| formula | symmetry | case | functional | average volume per atom [Å^3/atom] | expt. |
|---|---|---|---|---|---|
| SnSi$_4$Ge$_5$ | R3m | ε$_{biax}$ = -1.5% in the (0001) plane | PBEsol | 22.1 | - |
| BeO | F-43m | - | PBE | 7.0 | BeO (P63mc): volume 6.90 Å³/atom (diffraction) |
| Mg$_2$ScPO$_2$ | I4/mmm | at a pressure of 8 GPa | r2SCAN | 12.8 | - |
| GaBP2 | P3m1 | -1% biaxial strain in the (0001) plane | PW91 | 16.0 | - |
| In2AlSb3 | P3m1 | - | MACE-MPA-0 (machine-learned potential) | 33.9 | - |
| ScGaN$_2$ | Pna2$_1$ | - | LDA | 12.3 | - |
| matlockite-type YOCl | - | - | PBE | 17.2 | volume 16.75 Å³/atom (diffraction) |
| Ga$_2$Al$_2$P$_3$As | R3m | - | PBEsol | 20.9 | - |
| MoP | P6$_3$/mmc | initialized in the P63/mmc phase | PBEsol | 14.1 | MoP (P-6m2): volume 14.35 Å³/atom (diffraction) |
| Ga2PAs | Cm | - | PBEsol | 21.3 | - |
| NbMo3S7Se | Pm | -3% biaxial strain in the (001) plane | rev-vdW-DF2 | 17.6 | - |
| AlB$_7$N$_8$ | Imm2 | - | PBE+D3(BJ) | 9.7 | - |
| Mg$_2$Zn$_4$SSe$_5$ | P3m1 | ε$_{biax}$ = +1.6% in the (0001) plane | PW91 | 24.6 | - |
| CaGa2Al2 | Imm2 | - | PBE | 21.0 | CaGa2Al2 (I4/mmm): volume 20.16 Å³/atom (diffraction) |
| SnSiO$_4$ | C222$_1$ | - | SevenNet-l3i5 (machine-learned potential) | 17.5 | - |
| TiSSe | P3m1 | - | PBE+D3(BJ) | 19.3 | - |